Simulation summary

At the PET-OMat-S (machine-learned potential) level, Si3NbC4 (Cmmm) shows an arithmetic mean of the Voigt and Reuss shear moduli of 117.8 GPa, an E_Hill of 300.4 GPa, a Poisson's ratio from the Hill-averaged bulk and shear moduli of 0.275, a v_L (polycrystal) of 8.714 km s⁻¹, a polycrystalline shear wave velocity of 4.857 km s⁻¹ and a θ_D from the mean sound velocity of 764.1 K.
According to PET-OMat-S (machine-learned potential), W2TiIrO8 (Cmm2) (remark: doubtful: it relaxed to a cell whose proportions differ from the given one's by over 8%) has an arithmetic mean of the Voigt and Reuss shear moduli of 80.54 GPa, an E_Hill of 215.8 GPa, a Poisson's ratio from the Hill-averaged bulk and shear moduli of 0.340, a v_L (polycrystal) of 6.145 km s⁻¹, a polycrystalline shear wave velocity of 3.028 km s⁻¹ and a θ_D from the mean sound velocity of 447.2 K.
According to PET-OMAD-S (machine-learned potential), CsKMgS2 (P-4m2) has an arithmetic mean of the Voigt and Reuss shear moduli of 10.04 GPa, an E_Hill of 27.16 GPa, an elastic tensor component C11 of 39.53 GPa, an elastic tensor component C12 of 32.02 GPa, an elastic tensor component C13 of 18.95 GPa and an elastic tensor component C33 of 57.09 GPa.
At the GFN1-xTB (tight binding) level, CuPt-ordered Ga0.5Al0.5As (R3m) shows an arithmetic mean of the Voigt and Reuss shear moduli of 28.98 GPa, an E_Hill of 75.11 GPa, a Poisson's ratio from the Hill-averaged bulk and shear moduli of 0.296, an empirically estimated Vickers hardness of 4.376 GPa, a v_L (polycrystal) of 4.722 km s⁻¹ and a polycrystalline shear wave velocity of 2.542 km s⁻¹.
According to PET-OMat-S (machine-learned potential), Ni2InSn (Fm-3m) has an arithmetic mean of the Voigt and Reuss shear moduli of 24.32 GPa, an E_Hill of 68.10 GPa, an elastic tensor component C11 of 138.1 GPa, an elastic tensor component C12 of 101.3 GPa, an elastic tensor component C44 of 29.28 GPa and a Poisson's ratio from the Hill-averaged bulk and shear moduli of 0.400.
As measured, GaP (F-43m) has a shear modulus of 56 GPa (polycrystal, 298 K), a Young's modulus of 140 GPa, a C11 of 140.5 GPa (zinc blende, 300 K), a C12 of 62 GPa (cubic) and a C44 of 70.47 GPa (single crystal, 300 K). At the DFT (PBE) level, gallium phosphide (GaP) shows an arithmetic mean of the Voigt and Reuss shear moduli of 51.28 GPa, an E_Hill of 125.2 GPa, an elastic tensor component C11 of 123.1 GPa, an elastic tensor component C12 of 50.49 GPa and an elastic tensor component C44 of 64.64 GPa.
According to DFT (PBEsol), Sn2SeO3 (R-3m) has an arithmetic mean of the Voigt and Reuss shear moduli of 42.96 GPa, an E_Hill of 108.6 GPa, an elastic tensor component C11 of 129.8 GPa, an elastic tensor component C12 of 42.99 GPa and an elastic tensor component C13 of 47.76 GPa.
According to PET-OMat-S (machine-learned potential), ordered Sc0.5Ga0.25Al0.25N (C2/m) has an arithmetic mean of the Voigt and Reuss shear moduli of 113.2 GPa and an E_Hill of 286.3 GPa.
According to PET-MAD-S 1.6 (machine-learned potential), InGa3P2Sb2 (R3m) has an arithmetic mean of the Voigt and Reuss shear moduli of 32.91 GPa, an E_Hill of 83.14 GPa, an elastic tensor component C11 of 105.8 GPa, an elastic tensor component C12 of 36.46 GPa, an elastic tensor component C13 of 30.59 GPa and an elastic tensor component C33 of 119.6 GPa.
At the GFN1-xTB (tight binding) level, wurtzite Si0.5Ge0.5 shows an arithmetic mean of the Voigt and Reuss shear moduli of 37.59 GPa, an E_Hill of 96.75 GPa and an energy relative to the R-3m phase of 31.98 meV per atom.
At the SevenNet-l3i5+D3(BJ) (machine-learned potential) level, LaAgOSe (P3m1) shows an arithmetic mean of the Voigt and Reuss shear moduli of 11.65 GPa, an E_Hill of 32.99 GPa, an elastic tensor component C11 of 88.93 GPa, an elastic tensor component C12 of 70.97 GPa, an elastic tensor component C13 of 35.32 GPa and an elastic tensor component C33 of 127.8 GPa.
At the PET-OMat-S (machine-learned potential) level, ordered Hf0.5Ti0.5MoSi2 (Pm) shows an arithmetic mean of the Voigt and Reuss shear moduli of 84.59 GPa, an E_Hill of 218.5 GPa, a Poisson's ratio from the Hill-averaged bulk and shear moduli of 0.291, a v_L (polycrystal) of 6.261 km s⁻¹, a polycrystalline shear wave velocity of 3.397 km s⁻¹ and a θ_D from the mean sound velocity of 457.3 K.
According to PET-OMat-S (machine-learned potential), CoNi7Si4 (P-3m1) has an arithmetic mean of the Voigt and Reuss shear moduli of 63.08 GPa, an E_Hill of 171.8 GPa, an elastic tensor component C11 of 333.6 GPa, an elastic tensor component C12 of 222.6 GPa, an elastic tensor component C13 of 116.5 GPa and an elastic tensor component C33 of 311.7 GPa.
According to MACE-MPA-0 (machine-learned potential), TiCo2Ni (P4/mmm) has an arithmetic mean of the Voigt and Reuss shear moduli of 114.8 GPa, an E_Hill of 292.2 GPa, an elastic tensor component C11 of 324.6 GPa, an elastic tensor component C12 of 151.7 GPa, an elastic tensor component C13 of 169.6 GPa and an elastic tensor component C33 of 301.3 GPa.
Measurements on HfN (Fm-3m) find a shear modulus of 174 GPa (rock salt), a Young's modulus of 420 GPa (ceramic, 298 K, 5% porosity), a Poisson's ratio of 0.25 (cubic) and a Debye temperature of 291 K (NaCl type, 298 K, diffraction, X-ray Debye-Waller factors). At the DFT (PBE) level, rock-salt HfN (Fm-3m) shows an arithmetic mean of the Voigt and Reuss shear moduli of 156.9 GPa, an E_Hill of 394.7 GPa, a Poisson's ratio from the Hill-averaged bulk and shear moduli of 0.258, a v_L (polycrystal) of 5.922 km s⁻¹, a polycrystalline shear wave velocity of 3.382 km s⁻¹ and a θ_D from the mean sound velocity of 493.6 K.
At the SevenNet-l3i5 (machine-learned potential) level, Ga4Al2P3As3 (P3m1) (on the lattice of In4Al2P3As3) shows an arithmetic mean of the Voigt and Reuss shear moduli of 33.14 GPa, an E_Hill of 73.29 GPa, an elastic tensor component C11 of 79.03 GPa, an elastic tensor component C12 of 10.39 GPa, an elastic tensor component C13 of 6.51 GPa and an elastic tensor component C33 of 74.36 GPa.
According to GFN1-xTB (tight binding), Nb4Se3 (R-3m) has an arithmetic mean of the Voigt and Reuss shear moduli of 20.43 GPa, an E_Hill of 53.66 GPa, an elastic tensor component C11 of 68.04 GPa, an elastic tensor component C12 of 22.80 GPa, an elastic tensor component C13 of 42.48 GPa and an elastic tensor component C33 of 102.9 GPa.
At the PET-OMat-S (machine-learned potential) level, YSc2AlN4 (I4/mmm) shows an arithmetic mean of the Voigt and Reuss shear moduli of 130.6 GPa, an E_Hill of 317.3 GPa, an elastic tensor component C11 of 319.0 GPa, an elastic tensor component C12 of 86.38 GPa, an elastic tensor component C13 of 118.7 GPa and an elastic tensor component C33 of 399.8 GPa.
At the PET-OMat-S (machine-learned potential) level, PbAl7 (P4/mmm) shows an arithmetic mean of the Voigt and Reuss shear moduli of 16.14 GPa, an E_Hill of 44.08 GPa, an elastic tensor component C11 of 70.80 GPa, an elastic tensor component C12 of 45.01 GPa, an elastic tensor component C13 of 45.26 GPa and an elastic tensor component C33 of 78.76 GPa.
According to MACE-MPA-0 (machine-learned potential), Ba3Hf2SnO9 (P-3m1) has an arithmetic mean of the Voigt and Reuss shear moduli of 91.27 GPa, an E_Hill of 227.5 GPa, a Poisson's ratio from the Hill-averaged bulk and shear moduli of 0.246, a v_L (polycrystal) of 5.921 km s⁻¹, a polycrystalline shear wave velocity of 3.435 km s⁻¹ and a θ_D from the mean sound velocity of 462.6 K.
Experiment gives CdTe (F-43m) a shear modulus of 14.2 GPa. Experiment gives CdTe (phase not stated) a Young's modulus of 35.9 GPa (polycrystal, 77 K, hot-pressed Irtran). At the DFT (PBEsol) level, wurtzite cadmium telluride (P63mc) shows an arithmetic mean of the Voigt and Reuss shear moduli of 13.75 GPa, an E_Hill of 37.08 GPa, an elastic tensor component C11 of 60.09 GPa, an elastic tensor component C12 of 33.76 GPa and an elastic tensor component C13 of 27.62 GPa.
As measured, Co (Fm-3m) has a Young's modulus of 199.7 GPa (β (fcc), 298 K), a C11 of 225 GPa (298 K), a C12 of 160 GPa (298 K), a C44 of 92 GPa (298 K) and a Poisson's ratio of 0.337 (β (fcc), 298 K). As measured, Co (P63/mmc) has a shear modulus of 79 GPa. At the SevenNet-l3i5 (machine-learned potential) level, fcc cobalt shows an arithmetic mean of the Voigt and Reuss shear moduli of 63.02 GPa, an E_Hill of 156.1 GPa, an elastic tensor component C11 of 131.9 GPa, an elastic tensor component C12 of 83.32 GPa, an elastic tensor component C44 of 116.8 GPa and a Poisson's ratio from the Hill-averaged bulk and shear moduli of 0.238.
At the PET-OMat-S (machine-learned potential) level, Ge4S5TeSe2 (Cm) shows an arithmetic mean of the Voigt and Reuss shear moduli of 9.57 GPa, an E_Hill of 26.80 GPa, a Poisson's ratio from the Hill-averaged bulk and shear moduli of 0.400, a v_L (polycrystal) of 3.527 km s⁻¹, a polycrystalline shear wave velocity of 1.442 km s⁻¹ and a θ_D from the mean sound velocity of 173.1 K.
At the PW91 level, Na3CuI4 (P-43m) shows an arithmetic mean of the Voigt and Reuss shear moduli of 2.16 GPa, an E_Hill of 6.24 GPa and an elastic tensor component C44 of 2.56 GPa.
At the PET-OMat-S (machine-learned potential) level, VNbO4 (I41md) shows an arithmetic mean of the Voigt and Reuss shear moduli of 76.87 GPa, an E_Hill of 203.7 GPa, an elastic tensor component C11 of 405.2 GPa, an elastic tensor component C12 of 28.50 GPa, an elastic tensor component C13 of 133.8 GPa and an elastic tensor component C33 of 346.1 GPa.
At the SevenNet-0 (machine-learned potential) level, ordered CsPbBr1.5I1.5 (Cmmm) shows an arithmetic mean of the Voigt and Reuss shear moduli of 6.18 GPa, an E_Hill of 16.63 GPa, a Poisson's ratio from the Hill-averaged bulk and shear moduli of 0.345, a v_L (polycrystal) of 2.411 km s⁻¹, a polycrystalline shear wave velocity of 1.172 km s⁻¹ and a θ_D from the mean sound velocity of 107.9 K.
According to ADP (force field), ZrNb5 (P2/m) has an arithmetic mean of the Voigt and Reuss shear moduli of 47.27 GPa and an E_Hill of 125.0 GPa.
According to rVV10, ordered InTe0.5Se0.5 (R3m) has an arithmetic mean of the Voigt and Reuss shear moduli of 13.27 GPa, an E_Hill of 34.02 GPa, an elastic tensor component C11 of 54.06 GPa, an elastic tensor component C12 of 18.21 GPa, an elastic tensor component C13 of 14.39 GPa and an elastic tensor component C33 of 36.59 GPa.
At the MACE-MPA-0 (machine-learned potential) level, LaBiFe2O6 (P4/mmm) shows an arithmetic mean of the Voigt and Reuss shear moduli of 86.81 GPa, an E_Hill of 223.6 GPa, a Poisson's ratio from the Hill-averaged bulk and shear moduli of 0.288, a v_L (polycrystal) of 6.233 km s⁻¹, a polycrystalline shear wave velocity of 3.402 km s⁻¹ and a θ_D from the mean sound velocity of 489.4 K.
Experimentally, Ge (Fd-3m) has a shear modulus of 52 GPa (300 K), a Young's modulus of 136 GPa (diamond, isotropic polycrystal average), a C11 of 128.5 GPa (300 K), a C12 of 48.3 GPa (diamond, 300 K) and a C44 of 67 GPa (cubic, single crystal, 298 K, adiabatic). According to DFT (r2SCAN), germanium (Ge) has an arithmetic mean of the Voigt and Reuss shear moduli of 55.12 GPa, an E_Hill of 132.1 GPa, an elastic tensor component C11 of 127.5 GPa, an elastic tensor component C12 of 45.79 GPa and an elastic tensor component C44 of 67.35 GPa.
According to SevenNet-0 (machine-learned potential), ordered ZnS0.5Te0.5 (P3m1) has an arithmetic mean of the Voigt and Reuss shear moduli of 13.74 GPa, an E_Hill of 37.84 GPa, an elastic tensor component C11 of 69.71 GPa, an elastic tensor component C12 of 44.99 GPa, an elastic tensor component C13 of 35.79 GPa and an elastic tensor component C33 of 89.26 GPa.
At the PET-OMAD-S (machine-learned potential) level, Ti2NbCN2 (P3m1) shows an arithmetic mean of the Voigt and Reuss shear moduli of 161.3 GPa, an E_Hill of 401.9 GPa, an elastic tensor component C11 of 462.9 GPa, an elastic tensor component C12 of 146.3 GPa, an elastic tensor component C13 of 177.7 GPa and an elastic tensor component C33 of 443.1 GPa.